Computed values

* monoclinic MoNaF4 (P21/c): HSE06 calculated minimum direct band gap 4.08 eV
* orthorhombic Pt3Cs2Se4 (Fmmm): HSE06 calculated minimum direct band gap 2.39 eV
* orthorhombic TiYLiO4 (Pbcm): HSE06 calculated minimum direct band gap 4.00 eV
* hexagonal CuRbSe (P63/mmc): HSE06 calculated minimum direct band gap 1.23 eV, volumetric mass density 4.74 g/cc, formation energy ΔEcp relative to the most competing phases 40 meV per atom
* RbKPd (F-43m): r2SCAN calculated minimum direct band gap 1.16 eV
* ReMn2CuH6 (Fm-3m): r2SCAN+rVV10 calculated minimum direct band gap 1.73 eV
* triclinic AuLiI4 (P-1): HSE06 calculated minimum direct band gap 1.79 eV, volumetric mass density 4.88 g/cc, formation energy ΔEcp relative to the most competing phases -5 meV per atom
* rhombohedral V3TiO6 (R3): r2SCAN+U calculated minimum direct band gap 0.55 eV
* marcasite-type RuP2 (Pnnm): HSE06 calculated minimum direct band gap 1.81 eV, volumetric mass density 6.33 g/cc, formation energy ΔEcp relative to the most competing phases -86 meV per atom; vs measured: density = 6.256 g/cm³ (loellingite, 298 K)
* orthorhombic HgCuSeBr (Pmma): HSE06 calculated minimum direct band gap 1.82 eV
* Sr2ZnWO6 (I4/m): HSE06 calculated minimum direct band gap 4.73 eV
* tetragonal BiPb3KO5 (P4/nmm): HSE06 calculated minimum direct band gap 1.68 eV
* anatase TiO2 (I41/amd): r2SCANh calculated minimum direct band gap 3.74 eV, volumetric mass density 3.91 g/cc; vs measured: smallest direct gap = 3.98 eV (anatase, experiment quoted from earlier work), density = 3.895 g/cm³ (anatase, X-ray)
* tetragonal NiP2 (I4/mmm): HSE06 calculated minimum direct band gap 1.26 eV; vs measured: NiP2 (monoclinic, C2/c): band gap = 0.5 eV (polycrystal, thermal gap, extrapolated to 0 K, resistivity versus temperature)
* monoclinic Rb5IO6 (C2/m): r2SCAN calculated minimum direct band gap 2.18 eV
* tetragonal TaK2Cl6 (I4/mmm): HSE06 calculated minimum direct band gap 1.37 eV